monoclinic hafnium(IV) oxide (010) surface, 5.2 Å thick film by DFT (PBEsol) => electron affinity (EA) 1.9 eV; vs experimental value: HfO2 (phase not stated): electron affinity 2.5 eV
Al3PAs2 (100) surface (No. 119), 8.0 Å thick film by DFT (r2SCAN) => electron affinity (EA) 4.2 eV
alpha-SnO (P4/nmm), sheet, 2 layers by PBE+D3(BJ) => electron affinity (EA) 3.5 eV; vs experimental value: SnO (P4/nmm): electron affinity 3.8 eV (printed film about 4 nm thick, UPS)
Sb2SeTe2 (R3m), sheet, 3 layers by r2SCAN+rVV10 (remark: doubtful) => electron affinity (EA) 5.4 eV
Cs2LiVS4 (100) surface (No. 70), 5.8 Å thick film by revPBE => electron affinity (EA) 3.4 eV
α-cesium hydrogen fluoride (100) surface (No. 140), 6.1 Å thick film by DFT (r2SCAN) => electron affinity (EA) 0.7 eV
ordered TiMoTe0.5Se3.5, freestanding sheet by DFT-LDA (remark: doubtful) => electron affinity (EA) 5.6 eV
YAlN2 (11-20) surface (No. 156), 5.2 Å thick film by DFT (PBEsol) => electron affinity (EA) 2.4 eV
orthorhombic stannous selenide (No. 62), freestanding sheet, 3L by DFT (PBE) => electron affinity (EA) 3.8 eV; vs experimental value: SnSe (orthorhombic (GeS-type, Pnma)): electron affinity 4.03 eV ((100) face, photoemission plus optical absorption)
AlSb (F-43m), (110) surface, 8.7 Å film by revPBE+D3 => electron affinity (EA) 4.0 eV; vs experimental value: electron affinity 3.65 eV (single crystal, (110) face, photoelectric threshold minus gap)
Sb3N5 (001) surface (No. 63), 10.4 Å thick film by DFT (PBEsol) => electron affinity (EA) 5.5 eV
SnGeSiN4 (100) surface (No. 11), 14.2 Å thick film by DFT (PBEsol) => electron affinity (EA) 4.9 eV
GeSiO4 (P21/c), (010) surface, 8.7 Å film by HSE06@PBE => electron affinity (EA) 5.2 eV
pyrite-type osmium diselenide (001) surface, 5.9 Å thick film by PW91 => electron affinity (EA) 4.6 eV
WSSe (P3m1), sheet, 1 layer by r2SCAN+D3(BJ) (remark: doubtful) => electron affinity (EA) 4.1 eV
ordered Ga0.5Al0.5P (110) surface (No. 122), 7.7 Å thick film by DFT (PBEsol) => electron affinity (EA) 4.4 eV